1. ScZr2Zn5 in I4/mmm: DFT-PBEsol volume 16.6 Å³ per atom
2. ZrTi2Co2Si3 in Cmcm: MACE-MPA-0 (machine-learned potential) volume 14.3 Å³ per atom
3. Mn2FePdCo2 in P4mm: SevenNet-l3i5 (machine-learned potential) volume 12.9 Å³ per atom
4. Ca3Mg2AgTl6Al3 in F222: SevenNet-l3i5 (machine-learned potential) (remark: doubtful: it relaxed to a cell whose proportions differ from the given one's by over 8%) volume 26.1 Å³ per atom
5. NbW2SSe5 in Cm: GFN1-xTB (tight binding) volume 17.9 Å³ per atom
6. Zn4In4Ga3Ge in P1: DFT-PBEsol volume 19.4 Å³ per atom
7. W6Si3C2N in P2: PET-MAD-S 1.6 (machine-learned potential) volume 12.9 Å³ per atom
8. CsLiGeF6 in C2: PET-MAD-S 1.6+D3(BJ) (machine-learned potential) volume 16.4 Å³ per atom
9. MgAg8Sn2 in C2/m: DFT-r2SCAN volume 18.6 Å³ per atom
10. SrCaPt6Ga4 in P6/mmm: MS-PBEl volume 17.9 Å³ per atom
11. RbCuO2 in Cmcm: SevenNet-l3i5 (machine-learned potential) volume 20.2 Å³ per atom [experiment: volume = 19.50 Å³/atom (diffraction)]
12. YbZnSn in P63mc: PET-OMat-S (machine-learned potential) (remark: doubtful: it relaxed to a cell whose proportions differ from the given one's by over 8%) volume 22.1 Å³ per atom [experiment: volume = 23.32 Å³/atom (diffraction)]
13. Ba2CaNbO6 in C2/m: DFT-r2SCAN volume 15.4 Å³ per atom
14. WPt3Cu2 in P4/mmm: DFT-r2SCAN volume 14.1 Å³ per atom
15. Sr2BiSbV2O10 in P1: DFT-HSE06 volume 16.1 Å³ per atom
16. Cr2Pd2Ag3Au in Fmmm: SevenNet-l3i5 (machine-learned potential) (remark: doubtful: it relaxed to a cell whose proportions differ from the given one's by over 8%) volume 16.8 Å³ per atom
17. Mg4MnPd5 in P4/mmm: DFT-r2SCAN (remark: not the ground state) volume 15.6 Å³ per atom
18. Cr3MoB4 in Cm: DFT-PBEsol volume 8.7 Å³ per atom
19. V2MoRuCN in C2: DFT-PBEsol volume 10.8 Å³ per atom
20. RbKMn2F6 in I-42m: PET-OMat-S+D3(BJ) (machine-learned potential) (remark: not the ground state) volume 15.5 Å³ per atom
21. hexagonal iron germanide in P6/mmm: SevenNet-0 (machine-learned potential) volume 14.4 Å³ per atom [experiment: FeGe (P213): volume = 12.89 Å³/atom (diffraction)]
22. InGa3Al8As12 in Cm: GFN1-xTB (tight binding) volume 22.4 Å³ per atom
23. La4H8Br3Cl in Pm: BEEF-vdW volume 19.4 Å³ per atom
24. BaMnF6 in R-3m: DFT-PBEsol volume 13.5 Å³ per atom
25. Sn2PtSe2S4 in Cm: r2SCAN+D3(BJ) volume 22.7 Å³ per atom
26. Ga2Al2P3As in Cmm2: HSEsol volume 20.6 Å³ per atom
27. NiAu4Cu5 in P4/mmm: MACE-MPA-0 (machine-learned potential) volume 14.4 Å³ per atom
28. CoNi4Cu in P4/mmm: EAM (force field) volume 11.1 Å³ per atom
29. TaMo8 in I4/mmm: SevenNet-0 (machine-learned potential) volume 16.2 Å³ per atom
30. CoPdNi2 in R3m: DFT-r2SCAN volume 11.9 Å³ per atom
31. Ca3Ni7Si2 in R-3m: MACE-MPA-0 (machine-learned potential) volume 15.0 Å³ per atom
32. SnGe3P4 in C2/m: rev-vdW-DF2 volume 23.0 Å³ per atom